DFT results

ZnNi₅Se (P4/mmm) / GGA-PBEsol / cell volume per atom 11.8 Å3/atom
ordered Zr₀.₅Ti₀.₅CoCuIn (P4̄m2), -0.8% (110) biaxial strain / HSE06 / cell volume per atom 14.9 Å3/atom
HgZnSeS (Cc), -1.2% uniaxial strain along [010] / GGA-PBEsol / cell volume per atom 23.5 Å3/atom
AlIn₂Sc₃ (P4/mmm) / GGA-PBEsol / cell volume per atom 20.7 Å3/atom
MnZnTe2 (P-4m2) / rVV10 / cell volume per atom 28.1 Å3/atom
ordered Ga₀.₂₅Al₀.₇₅As₀.₅P₀.₂₅Sb₀.₂₅ (Cm) / mBEEF (remark: doubtful: the cell isn't fully relaxed) / cell volume per atom 23.8 Å3/atom
hcp barium (P6₃/mmc), relaxed from Cmcm / LDA / cell volume per atom 53.5 Å3/atom [experimental value: Ba (Im-3m): volume = 62.50 Å³/atom (5 K, diffraction)]
Hg₃LaSi (Fmm2) / SevenNet-0 (machine-learned potential) (remark: doubtful: it relaxed to a cell whose proportions differ from the given one's by over 8%) / cell volume per atom 25.9 Å3/atom
H₂AlI₅ (P1) / LDA / cell volume per atom 30.6 Å3/atom
Al₅In₂Sb₄As₃ (R3m), external pressure of 1 GPa / r2SCAN+D4 / cell volume per atom 27.4 Å3/atom
BaNa₄As₂ (R3̄m) / PET-OMat-S+D3(BJ) (machine-learned potential) / cell volume per atom 26.1 Å3/atom
ordered Mg₀.₅Zn₀.₅Sr (Fm3̄m) / MS0 / cell volume per atom 33.6 Å3/atom
ordered K₀.₅Rb₀.₅AgO₂ (Amm2) / CHGNet 0.3.0 (machine-learned potential) / cell volume per atom 20.9 Å3/atom
ZnPtBa (P6₃/mmc), uniaxially strained by -1% along [112̄0] / r2SCAN+D3(BJ) / cell volume per atom 25.5 Å3/atom
ordered In₀.₄Ga₀.₄Al₀.₂As (I4̄m2), +1.6% (001) biaxial strain / PET-OMat-S (machine-learned potential) / cell volume per atom 26.4 Å3/atom
MgCd5S2Te4 (P3m1), at 3 GPa / LDA / cell volume per atom 27.8 Å3/atom
Sc3HfZr2Ni6 (C2/m) / HISS / cell volume per atom 15.9 Å3/atom
Al₃BP₃As (Pmm2), +1.5% (001) biaxial strain / r²SCAN / cell volume per atom 19.0 Å3/atom
ordered Sn₁.₅GeSi₀.₅N₄ (R3m) / PET-OMat-S (machine-learned potential) / cell volume per atom 11.6 Å3/atom
Al₆Ga₃ZrHf₂ (Fmmm) / MS-PBEl / cell volume per atom 17.3 Å3/atom
GaCsAsH (P3m1) / LDA / cell volume per atom 23.1 Å3/atom
Pd₂CaGe₂ (I4/mmm) / LDA / cell volume per atom 17.8 Å3/atom
WMo5Al2 (P-4m2) / GGA-PBEsol / cell volume per atom 14.9 Å3/atom
GaAl3N3P (Amm2), at 5 GPa / PET-OMat-S (machine-learned potential) / cell volume per atom 12.6 Å3/atom
Ba₄SbCl₅ (Immm) / MACE-MPA-0 (machine-learned potential) / cell volume per atom 39.1 Å3/atom
Ta2Ru3 (Fmmm) / SCAN+rVV10 / cell volume per atom 15.4 Å3/atom
AlSr₂O₃H (I4mm) / GGA-PBEsol / cell volume per atom 12.7 Å3/atom
InN (indium nitride) (F4̄3m), -3% (110) biaxial strain / SevenNet-l3i5 (machine-learned potential) / cell volume per atom 15.7 Å3/atom [experimental value: unstrained InN (P63mc): volume = 15.39 Å³/atom (diffraction)]
CuAgSb₂ (Amm2) / PET-OMat-S (machine-learned potential) / cell volume per atom 24.1 Å3/atom
C₃S₂ (carbon subsulfide) (Cmce), external pressure of 2 GPa / optPBE-vdW / cell volume per atom 18.7 Å3/atom
AuCaSb (P6₃mc), uniaxially strained by +2.4% along [11̄00] / HSE06 / cell volume per atom 25.2 Å3/atom [experimental value: unstrained AuCaSb (P63/mmc): volume = 23.85 Å³/atom (diffraction)]
Al₃PdSc₂ (R3̄m) / GGA-PBEsol / cell volume per atom 17.2 Å3/atom